{"compound": "ordered Ge0.125Si0.875", "space_group": "R-3m, rhombohedral", "system": "Sb dopant on a Ge site (SbGe), +0.8% (0001) biaxial strain ({111} of the parent cubic lattice), 1 out of 4 replaced", "method": "DFT-PBEsol", "lattice constant a [Å]": 4.953, "lattice constant c [Å]": 25.22, "mean distance from the doped site to its 6 nearest neighbours [Å]": 2.708, "change in volume per atom [%]": 1.699}
{"compound": "LaAu3As2", "space_group": "P-1", "system": "Lu substituting for La, 1 in 4", "method": "DFT-PBEsol", "lattice constant a [Å]": 4.389, "lattice constant b [Å]": 7.747, "lattice constant c [Å]": 8.240, "mean distance from the doped site to its 12 nearest neighbours [Å]": 3.154, "change in volume per atom [%]": -1.314}
{"compound": "WRu3Si2", "space_group": "P4/mmm, tetragonal", "method": "DFT-r2SCAN", "lattice constant a [Å]": 2.864, "lattice constant c [Å]": 9.570}
{"compound": "Sr4TaTi3O12", "space_group": "Im-3m", "method": "DFT-r2SCAN", "lattice constant a [Å]": 7.887}
{"compound": "Pb2SBr2", "space_group": "R-3m", "method": "r2SCAN+rVV10", "lattice constant a [Å]": 4.287, "lattice constant c [Å]": 29.53, "density [g/cm³]": 6.428, "mean distance to the nearest neighbour [Å]": 3.009, "mean distance from S to its 6 nearest neighbours [Å]": 2.997}
{"compound": "Ti2GaC MAX phase", "space_group": "P63/mmc", "system": "V substituting for Ga, 12.5% V", "method": "DFT-r2SCAN", "lattice constant a [Å]": 3.057, "lattice constant c [Å]": 13.44, "mean distance from the doped site to its 12 nearest neighbours [Å]": 2.949, "change in volume per atom [%]": -0.127}
{"compound": "La3Cu", "space_group": "P4/mmm, tetragonal", "method": "DFT-r2SCAN", "lattice constant a [Å]": 3.690, "lattice constant c [Å]": 8.975, "density [g/cm³]": 6.527, "mean distance to the nearest neighbour [Å]": 3.278, "shortest distance between two atoms [Å]": 3.140}
{"compound": "Ba2TiRuO6", "space_group": "P4/mmm, tetragonal", "system": "N dopant on an O site (NO) (next to 2 Ru), 1 in every 18 substituted", "method": "DFT-r2SCAN", "lattice constant a [Å]": 3.973, "lattice constant c [Å]": 8.072, "mean distance from the doped site to its 2 nearest neighbours [Å]": 1.813, "change in volume per atom [%]": 0.143}
{"compound": "BaNiO3", "space_group": "P6_3mc, hexagonal", "experiment": "a = 5.631, c = 4.808 Å (diffraction)", "method": "DFT-PBEsol", "lattice constant a [Å]": 5.607, "lattice constant c [Å]": 4.789, "density [g/cm³]": 6.215, "mean distance to the nearest neighbour [Å]": 2.058, "mean distance from Ni to its 6 nearest neighbours [Å]": 1.871}
{"compound": "ScCuHfSe4", "space_group": "Imma, orthorhombic", "system": "Co dopant on a Cu site (CoCu), 1 in every 4 substituted", "method": "DFT-r2SCAN", "lattice constant a [Å]": 7.678, "lattice constant b [Å]": 7.734, "lattice constant c [Å]": 10.90, "mean distance from the doped site to its 4 nearest neighbours [Å]": 2.422, "change in volume per atom [%]": 0.071}
{"compound": "Cd3S2Se", "space_group": "Pmn21", "method": "DFT-r2SCAN", "lattice constant a [Å]": 4.215, "lattice constant b [Å]": 12.67, "lattice constant c [Å]": 5.952}
{"compound": "Mg2PN3", "space_group": "Cmc21", "system": "Se substituting for N (next to 2 P), 1 in 18", "method": "DFT-HSE06", "lattice constant a [Å]": 9.628, "lattice constant b [Å]": 5.670, "lattice constant c [Å]": 5.054, "mean distance from the doped site to its 2 nearest neighbours [Å]": 2.219, "change in volume per atom [%]": 6.894}
{"compound": "TiCu8", "space_group": "I4/mmm, tetragonal", "system": "Ag dopant on a Cu site (AgCu) (next to 10 Cu and 2 Ti), 1 in every 24 substituted", "method": "DFT-r2SCAN", "lattice constant a [Å]": 7.791, "lattice constant c [Å]": 3.639, "mean distance from the doped site to its 12 nearest neighbours [Å]": 2.637, "change in volume per atom [%]": 1.888}
{"compound": "Ta3TiC3Si", "space_group": "Cm", "method": "DFT-PBEsol", "lattice constant a [Å]": 9.958, "lattice constant b [Å]": 3.047, "lattice constant c [Å]": 6.955}
{"compound": "Hf8C3N2", "space_group": "C2/m, monoclinic", "system": "Se dopant on a C site (SeC) (site 2 of 2), 1 in every 6 substituted", "method": "DFT-r2SCAN", "lattice constant a [Å]": 11.36, "lattice constant b [Å]": 6.563, "lattice constant c [Å]": 5.707, "mean distance from the doped site to its 6 nearest neighbours [Å]": 2.494, "change in volume per atom [%]": 3.549}
{"compound": "Fr2AgTlI6", "space_group": "Fm-3m", "system": "Mg substituting for Tl, 1 in 4", "method": "DFT-r2SCAN", "lattice constant a [Å]": 11.97, "mean distance from the doped site to its 6 nearest neighbours [Å]": 2.960, "change in volume per atom [%]": -1.613}
{"compound": "GdBi2O4Cl", "space_group": "P4/mmm, tetragonal", "system": "Sn dopant on a Bi site (SnBi), doped with 25% tin and biaxially strained by -3% in the (001) plane", "method": "DFT-PBEsol", "lattice constant a [Å]": 3.751, "lattice constant c [Å]": 8.956, "mean distance from the doped site to its 4 nearest neighbours [Å]": 2.106, "change in volume per atom [%]": -1.410}
{"compound": "Sc3PdO", "space_group": "Cmcm", "method": "DFT-r2SCAN", "lattice constant a [Å]": 3.336, "lattice constant b [Å]": 11.58, "lattice constant c [Å]": 8.559}
{"compound": "Na2PSe3", "space_group": "Cmce, orthorhombic", "system": "N dopant on a P site (NP), 1 in every 4 substituted", "method": "DFT-PBEsol", "lattice constant a [Å]": 11.66, "lattice constant b [Å]": 13.00, "lattice constant c [Å]": 7.775, "mean distance from the doped site to its 4 nearest neighbours [Å]": 1.963, "change in volume per atom [%]": -3.437}
{"compound": "MgAl2O4 spinel", "space_group": "Fd-3m", "system": "Pt substituting for Mg, 1 in 8", "method": "DFT-r2SCAN", "lattice constant a [Å]": 8.124, "mean distance from the doped site to its 4 nearest neighbours [Å]": 2.086, "change in volume per atom [%]": 1.483}
{"compound": "WMo2Si6", "space_group": "Fmmm, orthorhombic", "method": "DFT-r2SCAN", "lattice constant a [Å]": 4.534, "lattice constant b [Å]": 7.813, "lattice constant c [Å]": 13.60, "density [g/cm³]": 7.505, "mean distance to the nearest neighbour [Å]": 2.584, "shortest distance between two atoms [Å]": 2.574}
{"compound": "brannerite-type ThTi2O6", "experiment": "a = 9.822, b = 3.824, c = 7.036 Å (on the paper's own axes), density 6.08 g/cm³ (synthetic, solid-state reaction at 1610 C, X-ray diffraction)", "method": "DFT-r2SCAN", "lattice constant a [Å]": 9.852, "lattice constant b [Å]": 3.823, "lattice constant c [Å]": 7.049, "density [g/cm³]": 6.065, "mean distance to the nearest neighbour [Å]": 1.937, "β of the conventional cell [°]": 119.1}
{"compound": "MnTe2", "space_group": "Pa-3, cubic", "method": "DFT-PBEsol", "lattice constant a [Å]": 6.276, "density [g/cm³]": 8.333, "mean distance to the nearest neighbour [Å]": 2.587, "shortest distance between two atoms [Å]": 2.587}
{"compound": "KHgC3N3S3", "space_group": "P2_1/m, monoclinic", "system": "B dopant on a C site (BC) (site 3 of 3), 1 in every 12 substituted", "method": "DFT-r2SCAN", "lattice constant a [Å]": 11.08, "lattice constant b [Å]": 4.041, "lattice constant c [Å]": 11.49, "mean distance from the doped site to its nearest neighbour [Å]": 1.310, "change in volume per atom [%]": 0.310}
{"compound": "Ta2W3Mo4", "space_group": "P-3m1", "method": "DFT-r2SCAN", "lattice constant a [Å]": 4.489, "lattice constant c [Å]": 8.323, "density [g/cm³]": 14.83, "mean distance to the nearest neighbour [Å]": 2.729, "shortest distance between two atoms [Å]": 2.703}
{"compound": "Sc2HfRu3", "space_group": "P-3m1, trigonal", "system": "Ni dopant on a Ru site (NiRu) (next to 1 Hf and 7 Sc), 1 in every 18 substituted", "method": "DFT-r2SCAN", "lattice constant a [Å]": 4.530, "lattice constant c [Å]": 11.07, "mean distance from the doped site to its 8 nearest neighbours [Å]": 2.776, "change in volume per atom [%]": -0.217}
{"compound": "half-Heusler TiPtGe", "space_group": "F-43m, cubic", "system": "vanadium dopant on a Ti site, 1 in every 8 substituted", "method": "DFT-r2SCAN", "lattice constant a [Å]": 5.942, "mean distance from the doped site to its 4 nearest neighbours [Å]": 2.567, "change in volume per atom [%]": -0.243}
{"compound": "Ba3Au8Sn3", "space_group": "C2/m, monoclinic", "system": "Cu dopant on an Au site (CuAu) (8-fold site), 4.17% Cu substitution", "method": "DFT-r2SCAN", "lattice constant a [Å]": 17.74, "lattice constant b [Å]": 4.670, "lattice constant c [Å]": 10.06, "mean distance from the doped site to its 8 nearest neighbours [Å]": 2.899, "change in volume per atom [%]": -0.367}
{"compound": "PdAu6Al", "space_group": "Fmmm, orthorhombic", "method": "DFT-PBEsol", "lattice constant a [Å]": 5.614, "lattice constant b [Å]": 5.631, "lattice constant c [Å]": 16.55, "density [g/cm³]": 16.70, "mean distance to the nearest neighbour [Å]": 2.797, "mean distance from Al to its 12 nearest neighbours [Å]": 2.799}
{"compound": "L12 TiIr3", "space_group": "Pm-3m", "system": "Fe substituting for Ir, 1 in 24", "method": "DFT-r2SCAN", "lattice constant a [Å]": 3.848, "mean distance from the doped site to its 12 nearest neighbours [Å]": 2.718, "change in volume per atom [%]": -0.255}
{"compound": "kesterite Cu2ZnSnSe4", "system": "Au dopant on a Sn site (AuSn), 1 in every 5 substituted", "method": "DFT-r2SCAN", "lattice constant a [Å]": 5.676, "lattice constant c [Å]": 11.37, "mean distance from the doped site to its 4 nearest neighbours [Å]": 2.552, "change in volume per atom [%]": -0.878}
{"compound": "K2NbCl6", "space_group": "P-3m1, trigonal", "method": "r2SCAN+D3(BJ)", "lattice constant a [Å]": 6.855, "lattice constant c [Å]": 5.687}